Computed values

trigonal C2HfSiTa2 [P-3m1, no. 164]
functional: RPBE+SOC
calculated band-gap energy: 0.00 eV

monoclinic NbO5V [Cm, no. 8]
functional: PET-OMat-S+D3(BJ) (machine-learned potential)
cell volume per atom: 13.5 Å³/atom

tetragonal O6Pb2SnTi [P4/mmm, no. 123], P = 9 GPa
functional: PBEsol
relative change in volume ΔV/V_0: -4.516 %

rhombohedral GaInO3 [R-3c, no. 167]
functional: HSE06@PBE
calculated band-gap energy: 2.65 eV
observed: GaInO3 (β-Ga2O3 type, C2/m): band gap 3.3 eV (approximate)

K3ClI2 [P-3m1], +2.4% biaxial strain in the (11-20) plane
functional: MACE-MPA-0 (machine-learned potential)
energy difference ΔE with respect to the unstrained lattice: 3.166 meV atom⁻¹
⟨σ_∥⟩ (tension positive): 0.503 GPa

InB5As6 [Amm2], at 3 GPa
functional: rev-vdW-DF2
cell volume per atom: 18.2 Å³/atom

orthorhombic LiNa2S3 [Amm2, no. 38], (001) in-plane biaxial strain of -2%
functional: PBEsol
longest center-to-vertex distance in the S coordination polyhedron: 2.149 Å
lattice strain Δd/d_0 of the (001) planes: 1.242 %

NiCu2 [Fm-3m]
functional: vdW-DF-C09
cell volume per atom: 13.1 Å³/atom

cubic B6Eu [Pm-3m, no. 221]
functional: HSE06
highest spin moment of any atom: 6.664 μ_B

TaAlCo6 [P-6m2]
functional: r2SCAN
cell volume per atom: 11.7 Å³/atom

orthorhombic Te2Zr [Cmc2_1, no. 36]
functional: r2SCAN+rVV10
cell volume per atom: 31.6 Å³/atom

cubic AlCr4CuS8 [F-43m, no. 216]
functional: PBE
magnetic moment per atom: 0.86 μB/atom

NiAs-type SnCu [P63/mmc], -3% uniaxial strain along [0001]
functional: LDA
cell volume per atom: 17.5 Å³/atom
observed: unstrained SnCu (P63/mmc): volume 19.33 Å³/atom (diffraction)

elpasolite Cs2LiLaCl6 [Fm-3m]
functional: PET-OMat-S (machine-learned potential)
cell volume per atom: 31.9 Å³/atom

hexagonal Cd3Cs2N2S [P6/mmm, no. 191], with the lattice vectors of Cs2Zn3N2S
functional: LDA
calculated band-gap energy: 1.46 eV

orthorhombic CoCuGeSi [Pmc2_1, no. 26], +2.4% strain applied along the [010] axis
functional: PBEsol
calculated band-gap energy: 0.00 eV

IrPtGe2 [Pmc21], -2.4% biaxial strain in the (010) plane
functional: PBE
mean density of states in a window of roughly ±0.2 eV centred on E_F: 0.160 states/eV per atom
energy difference ΔE with respect to the unstrained lattice: 17.39 meV atom⁻¹
⟨σ_∥⟩ (tension positive): -7.175 GPa

ZrMoN2 [P4/mmm]
functional: PBEsol
ρ_calc: 8.250 g/cm^3
average nearest-neighbour interatomic distance: 2.209 Å
a-axis lattice constant: 3.123 Å
c: 4.439 Å
mean distance between the zirconium site and the 6 closest atoms: 2.212 Å

orthorhombic AuCuSb [Pmm2, no. 25]
functional: PBEsol
mean density of states in a window of roughly ±0.2 eV centred on E_F: 0.366 states/eV per atom

tetragonal La2NiS6Si [P4/mmm, no. 123], P = 5 GPa
functional: r2SCAN
mean density of states in a window of roughly ±0.2 eV centred on E_F: 0.232 states/eV per atom

hexagonal In9KNi2 [P6/mmm, no. 191], (11-20) in-plane biaxial strain of +2%
functional: PBEsol
lattice strain Δd/d_0 of the (11-20) planes: -1.545 %

tetragonal MgO6Sr2W [I4/m, no. 87], +0.8% strain applied along the [001] axis
functional: PBE
cell volume per atom: 12.9 Å³/atom

HfTiO4 [C2/m], +1.6% biaxial strain in the (001) plane
functional: PBEsol
a-axis lattice constant: 10.92 Å
lattice constant b: 3.940 Å
c: 7.678 Å
ρ_calc: 6.299 g/cm^3
average nearest-neighbour interatomic distance: 1.965 Å
min. Ti–1NN distance: 1.922 Å
observed: unstrained HfTiO4 (Pbcn): density 7.21 g/cm³

wurtzite AsGa [P6_3mc, no. 186]
functional: GFN1-xTB (tight binding)
modulus of rigidity (Hill average): 28.91 GPa
E_Hill: 73.67 GPa
elastic modulus C11: 96.62 GPa
elastic modulus C12: 36.65 GPa
elastic modulus C13: 26.48 GPa
elastic modulus C33: 117.3 GPa
observed: AsGa (F-43m): shear modulus 46.6 GPa, Young's modulus 117 GPa